Simulation summary

| Compound | Symmetry | System | Functional | Remark | Result | measured |
|---|---|---|---|---|---|---|
| Ni3Ag6InSb | Cm | - | r²SCAN | - | shortest Ni nearest-neighbour distance 2.705 Å; longest Ni–neighbour distance in the first coordination sphere 3.010 Å | - |
| hexagonal W₃NbSe₈ | P6̄m2, no. 187 | - | r²SCAN-L | doubtful: it includes the strain energy of another functional's geometry | formation energy from the elements -0.65 eV per atom | - |
| tetragonal Hf₂Ti₂IrCu | P4/mmm, no. 123 | - | GGA-PBEsol | without LO-TO splitting | top zone-centre optical mode 317 cm⁻¹ | - |
| tetragonal TlGaTe₂ | I4/mcm, no. 140 | - | PET-MAD-S 1.6 (machine-learned potential) | - | formation energy from the elements -0.48 eV per atom | - |
| RuPtRhAl | F-43m | on the lattice of RuPtNiAl | MVS | - | average vF 2.272 10⁵ m/s | - |
| thortveitite-type In₂Si₂O₇ | - | - | DFT-LDA | - | theoretical lowest direct bandgap 2.794 eV | - |
| monoclinic TiV₂SnS₈ | P2/m, no. 10 | - | r²SCAN+D3(BJ) | - | formation energy from the elements -1.02 eV per atom | - |
| hcp Ta | P63/mmc | - | GGA-PBEsol | - | mean atomic volume 18.1 A^3/atom | Ta (P-421m): volume 18.41 Å³/atom (diffraction) |